Ga2SiSe in I-42d
functional: r2SCAN
bulk modulus: 64 GPa

In3Zr3Hf2 in P6_3/mcm, spin polarization neglected
functional: r2SCAN
bulk modulus: 107 GPa

PdNa2P2O7 in C2/c
functional: r²SCAN+rVV10
bulk modulus: 51 GPa

Ba3P2O6 in P-1
functional: r2SCAN
bulk modulus: 51 GPa

α2-AlTi3
functional: r2SCAN
bulk modulus: 121 GPa
experimental value: bulk modulus = 113 GPa

CaPbSe2 in P4/mmm
functional: r²SCAN+rVV10
bulk modulus: 54 GPa

HfSbTe in Immm
functional: r2SCAN
bulk modulus: 81 GPa

defect chalcopyrite Ga2CdSe4
functional: r2SCAN
bulk modulus: 38 GPa
experimental value: bulk modulus = 41.5 GPa (experimental value quoted from Grzechnik et al.)

Ba3Zr2O7 in I4/mmm
functional: r2SCAN
bulk modulus: 130 GPa

YCoGa3Ge in I4/mmm
functional: r2SCAN
bulk modulus: 88 GPa

anti-Ruddlesden-Popper Ca4Sb2O in I4/mmm
functional: r²SCAN+rVV10
bulk modulus: 55 GPa

BeB2C2 in Pmmn
functional: r2SCAN
bulk modulus: 202 GPa